DFT results

scheelite hafnium germanate | SevenNet-l3i5 (machine-learned potential) | volume 10.6 Å³ per atom [lab value: volume = 10.34 Å³/atom (diffraction)]
Ga2InN3 in P3m1, trigonal, In_Ga[0] (site 4 of 4), pure-element reservoirs, 36-atom supercell | LDA (remark: doubtful: it includes the strain energy of another functional's geometry) | formation energy 0.98 eV
rock-salt tin telluride(110) surface in Fm-3m, cubic, 11.3-Å-thick slab | MACE-MPA-0 (machine-learned potential) | surface energy 0.29 J/m²
ordered Si0.5Ge0.5 in P6_3mc, hexagonal, Va_Ge[0] (site 2 of 2), germanium-rich, 32 atoms/cell | r2SCAN (remark: doubtful: it includes the strain energy of another functional's geometry) | formation energy 2.93 eV
cobalt(001) surface in Fd-3m, cubic, 7.5-Å-thick slab | MEAM (force field) | surface energy 2.06 J/m² [lab value: Co (Fm-3m): mean surface energy = 2.282 J/m² (high temperature, near melting point)]
PbSnSi2S6 in R3, rhombohedral | PBEsol | formation energy -0.41 eV per atom
ordered W0.75Mo0.25Te2 in Pm, monoclinic | PBE+D3(BJ) | density of states within about 0.4 eV of the Fermi level 0.307 states/eV per atom
Ga2PAs in R3m, neutral P vacancy (site 1 of 2), 32-atom cell, from the pure elements | LDA | formation energy 3.16 eV